Computed values

| Crystal | System | Theory | Cell volume per atom [Å3/atom] | expt. |
|---|---|---|---|---|
| δ-NNb | at 4.5 gigapascals | DFT-PBEsol | 10.3 | NNb (Fm-3m) at ambient pressure: volume 10.50 Å³/atom (diffraction) |
| spinel Na2O4W | (001) biaxial strain, ε = +0.8% | MACE-MPA-0 (machine-learned potential) | 14.4 | unstrained Na2O4W (Fd-3m): volume 13.59 Å³/atom (298 K, diffraction) |